Calculated properties

## zinc blende ZnS (space group F-43m)
DFT (PBEsol) results
remark: without LO-TO splitting
maximum zone-center phonon frequency (no LO-TO splitting): 280 cm-1
measured: highest zone-centre phonon 277 cm⁻¹ (Raman scattering at room temperature)

## SbNbO4 (space group Pmn2_1)
DFT (PBE) results
calculated Eg: 2.91 eV
measured: SbNbO4 (Pna21): band gap 3.1 eV (powder, diffuse reflectance)

## β-NaS (space group P63/mmc), -1.5% biaxial strain in the (11-20) plane
DFT (PBEsol) results
remark: doubtful
mean electronic dielectric constant ε∞: 4.393
static refractive index n(0) averaged over directions: 2.096

## Ni8CoFe2Mn (space group C2/m), +1% uniaxial strain along [100]
DFT (PBE) results
distance from manganese to the furthest atom in its first coordination sphere: 2.530 Å
average transverse strain: -0.259 %

## austenitic GaMnNi2, +4.5% biaxial strain in the (111) plane, other dimensions held
DFT (PBEsol) results
⟨dNN⟩: 2.469 Å
shortest Ga nearest-neighbour distance: 2.464 Å
distance from gallium to the furthest atom in its first coordination sphere: 2.575 Å

## beta-trisilicon tetranitride (space group P6_3/m)
PET-OMAD-S+D3(BJ) (machine-learned potential) results
ΔEf: -1.33 eV atom⁻¹
measured: formation enthalpy -828 kJ/mol (powder, 298.15 K, fluorine combustion calorimetry)

## hafnium zirconate (HfZrO4) (space group Pc)
DFT (PBE) results
average volume per atom: 11.4 Å³/atom

## MoW3S4Se4 (space group P3m1), +1.2% uniaxial strain along [1-100]
PBE+D3(BJ) results
average transverse strain: -0.201 %

## AlGa2InSb4 (space group Pmm2)
PET-OMAD-S (machine-learned potential) results
incompressibility: 47 GPa

## TaTiSr2O6 (space group P4/mmm), +2.25% shear strain between [110] and [001]
vdW-DF-C09 results
electronic density of states near the Fermi level (within about 0.2 eV): 0.197 states/eV per atom
energy difference ΔE with respect to the unstrained lattice: 1.738 meV per atom
shearing stress (τ): 2.030 GPa

## GaInSSe (space group P-6m2), -3% uniaxial strain along [0001]
PBE+D3(BJ) results
remark: without LO-TO splitting
maximum zone-center phonon frequency (no LO-TO splitting): 317 cm-1

## WTiCP (space group R3m)
r2SCAN meta-GGA results
electronic density of states near the Fermi level (within about 0.2 eV): 0.505 states/eV per atom
mean Fermi velocity ⟨vF⟩: 4.065 10⁵ m/s

## GaTi3 (space group P4/mmm)
r2SCAN meta-GGA results
electronic density of states near the Fermi level (within about 0.2 eV): 1.151 states/eV per atom
mean Fermi velocity ⟨vF⟩: 2.835 10⁵ m/s

## Ge4SeS7, 2D sheet
DFT (PBEsol) results
remark: doubtful
E_vac − E_CBM: 5.68 eV

## Pt2Pd3Fe5 (space group R-3m)
DFT (PBE) results
calculated Eg: 0.00 eV

## Cd2PtLi (space group Fm-3m)
DFT (PBEsol) results
remark: doubtful
D_calc: 10.64 g/cm^3

## SnSi2 (space group Fm-3m)
DFT (PBEsol) results
electronic density of states near the Fermi level (within about 0.2 eV): 0.596 states/eV per atom
mean Fermi velocity ⟨vF⟩: 10.89 10⁵ m/s
total-energy difference E − E_P3m1: 541.6 meV per atom

## Mg3Ag2LiY3 (space group Amm2)
r2SCAN meta-GGA results
average volume per atom: 24.2 Å³/atom

## Ge3Si5 (space group Amm2), +1% biaxial strain in the (100) plane
DFT (PBEsol) results
average volume per atom: 21.3 Å³/atom

## GaInP2 (space group P3m1), -1.5% biaxial strain in the (10-10) plane
DFT (PBE) results
average volume per atom: 23.1 Å³/atom

## scandium(III) nitride (ScN) (space group P6_3mc), on the lattice of InN
r2SCAN meta-GGA results
elastic constant C33: 135.4 GPa
elastic constant C44: 61.94 GPa
Poisson's ratio νH in the Hill approximation: 0.278
speed of sound (longitudinal, polycrystalline): 7.555 km s⁻¹
polycrystalline transverse sound velocity: 4.192 km s⁻¹
Debye temperature (elastic): 556.5 K
measured: unstrained ScN (Fm-3m): Debye temperature 721 K

## zirconium disulphide (ZrS2) (space group I4_1/amd)
DFT (PBEsol) results
average volume per atom: 23.0 Å³/atom

## cubic TaBiBa2O6, -1% uniaxial strain along [001]
DFT (PBE) results
D_calc: 7.775 g/cm^3
⟨dNN⟩: 2.242 Å
shortest O nearest-neighbour distance: 1.989 Å
distance from oxygen to the furthest atom in its first coordination sphere: 2.006 Å
average transverse strain: 0.212 %

## GaIn3N3As (space group Pm)
DFT (PBEsol) results
electronic density of states near the Fermi level (within about 0.2 eV): 0.118 states/eV per atom

## Sn3BaO4, 2D sheet
GLLB-SC results
calculated direct gap Eg,dir: 4.562 eV

## Cd6SSe2Te3 (space group P3m1)
DFT (PBEsol) results
ΔEf: -0.45 eV atom⁻¹

## diantimony trisulfide (Sb2S3), 2D sheet
DFT (PBEsol) results
E_vac − E_CBM: 4.25 eV

## Pb2RbCsBr6 (space group P4/mmm)
HSE06@PBE results
calculated direct gap Eg,dir: 2.123 eV

## GaTlCs2F6 (space group Fm-3m)
DFT (PBE) results
Voigt–Reuss–Hill shear modulus: 12.81 GPa
Young's modulus (Voigt–Reuss–Hill average): 34.19 GPa
elastic constant C11: 61.48 GPa
elastic constant C12: 21.00 GPa
elastic constant C44: 9.35 GPa

## Ga2InN3 (space group Imm2)
GW (G₀W₀@PBE) results
calculated Eg: 1.17 eV

## Al2B2N3P (space group P-6m2)
HSE06 hybrid DFT results
calculated Eg: 0.87 eV

## Zn3Mg2O5 (space group R-3m), +1% uniaxial strain along [11-20]
DFT (PBE) results
hole conductivity effective mass (directional harmonic mean): 1.226 m0
energy difference ΔE with respect to the unstrained lattice: 0.601 meV per atom
uniaxial stress σ (positive in tension): 2.081 GPa